First-principles data

Nb4Ti5Al2Li4O25 [P1] by HSE06 => computed Eg^dir 4.01 eV
γ-Ca2SiO4 by HSE06 => computed Eg^dir 6.06 eV
MgNaP7 [P213] by r2SCAN+rVV10 => computed Eg^dir 1.48 eV
AlRhFeTi [P42/mmc] by HSE06 => computed Eg^dir 0.63 eV
α-BeO by HSE06 => computed Eg^dir 9.57 eV [experiment: band gap = 10.5 eV (wurtzite, approximate value)]
Nb4InTl3O8F8 [P1] by HSE06 => computed Eg^dir 3.36 eV
CaKBr5 [Pnma] by HSEsol => computed Eg^dir 2.80 eV, computed electronic band gap Eg with SOC included 2.67 eV, ρ_calc 2.99 g/cm^3, energy above the convex hull of competing phases 43 meV atom⁻¹
MgLiKSiS4 [I-4] by HSE06 => computed Eg^dir 4.40 eV
hexagonal MoTe2 by HSE06 => computed Eg^dir 1.41 eV [experiment: smallest direct gap = 1.06 eV (roughly, as the A exciton's energy, at an unstated temperature, by spectroscopic ellipsometry, on exfoliated multilayer flakes)]
SnAs2 [Pbam] by HSE06 => computed Eg^dir 0.89 eV
GaAgBa3Te5 [Pnma] by HSE06 => computed Eg^dir 1.89 eV
TiBe2O4 [Cmce] by r²SCAN => computed Eg^dir 1.57 eV
WO2 [P-6m2] by HSE06 => computed Eg^dir 2.45 eV, computed electronic band gap Eg with SOC included 1.70 eV
Hf2CeGeO8 [I-42m] by HSE06 => computed Eg^dir 3.65 eV, computed electronic band gap Eg with SOC included 3.48 eV, ρ_calc 8.35 g/cm^3, energy above the convex hull of competing phases 48 meV atom⁻¹
SnAu2S2 [P21/c] by HSE06 => computed Eg^dir 1.81 eV
Mg6Se5S [C2/m] by HSE06 => computed Eg^dir 2.89 eV
YBiSb2O8 [P2/c] by HSE06 => computed Eg^dir 4.29 eV
LiCuO2 [R-3m] by HSE06 => computed Eg^dir 2.76 eV, ρ_calc 5.00 g/cm^3, energy above the convex hull of competing phases 54 meV atom⁻¹
C14H24 [C2/m] by HSE06+D3 => computed Eg^dir 3.90 eV, ρ_calc 0.94 g/cm^3, energy above the convex hull of competing phases 97 meV atom⁻¹
NbNaO3 [Pc] by PBEsol => computed Eg^dir 2.58 eV [experiment: NbNaO3 (Pbcm): smallest direct gap = 4.45 eV (295 K, spectroscopic ellipsometry)]
M'-YTaO4 [P2/c] by HSE06 => computed Eg^dir 6.15 eV, computed electronic band gap Eg with SOC included 5.74 eV, ρ_calc 7.53 g/cm^3, energy above the convex hull of competing phases -61 meV atom⁻¹ [experiment: optical gap = 5.1 eV (at an unstated temperature, from absorption and luminescence, on a powder); YTaO4 (C2/c): optical gap = 5.0 eV (single crystal, absorption edge from Tauc plots of polarized transmittance); YTaO4 (M' monoclinic, P2/c): density = 7.55 g/cm³ (lightly doped phosphor)]
Pb2SiO4 [P21/c] by B3LYP => computed Eg^dir 4.68 eV, computed electronic band gap Eg with SOC included 4.12 eV, ρ_calc 7.23 g/cm^3, energy above the convex hull of competing phases 51 meV atom⁻¹ [experiment: Pb2SiO4 (monoclinic): density = 7.6 g/cm³ (298 K)]
BiAs3O6 [P213] by HSE06 => computed Eg^dir 4.52 eV, computed electronic band gap Eg with SOC included 3.95 eV, ρ_calc 4.54 g/cm^3, energy above the convex hull of competing phases 81 meV atom⁻¹
RuBr2 [P-3m1] by HSE06 => computed Eg^dir 2.47 eV
Na9Be3B11O24 [R3] by HSE06 => computed Eg^dir 4.85 eV
Ni2O3 [C2/m] by HSE06 => computed Eg^dir 2.43 eV, ρ_calc 5.42 g/cm^3, energy above the convex hull of competing phases 188 meV atom⁻¹ [experiment: Ni2O3 (phase not stated): density = 4.83 g/cm³]
AlGa2ZnLaP4O [P3m1] by HSE06 => computed Eg^dir 2.06 eV, ρ_calc 4.26 g/cm^3
Y2O3 [R-3] by HSE06 => computed Eg^dir 5.74 eV, computed electronic band gap Eg with SOC included 5.72 eV, ρ_calc 5.03 g/cm^3, energy above the convex hull of competing phases 29 meV atom⁻¹ [experiment: Y2O3 (bixbyite, Ia-3): density = 5.04 g/cm³; Y2O3 (cubic, Ia-3): band gap = 5.6 eV]
Mo9In2Cu2Se11 [C2/c] by HSE06 => computed Eg^dir 1.25 eV, ρ_calc 6.88 g/cm^3, energy above the convex hull of competing phases 6 meV atom⁻¹
ScSeBr [Pmmn] by HSE06 => computed Eg^dir 2.41 eV
Sb2Se2S [Pnma] by HSE06+D3 => computed Eg^dir 1.35 eV, ρ_calc 5.78 g/cm^3, energy above the convex hull of competing phases 8 meV atom⁻¹ [experiment: Sb2Se2S (alloy, Pnma): band gap = 1.25 eV (nanostructure, optical absorption)]
ScSbS3 [Pnma] by r2SCANh => computed Eg^dir 2.23 eV, computed electronic band gap Eg with SOC included 1.95 eV, ρ_calc 3.94 g/cm^3, energy above the convex hull of competing phases 48 meV atom⁻¹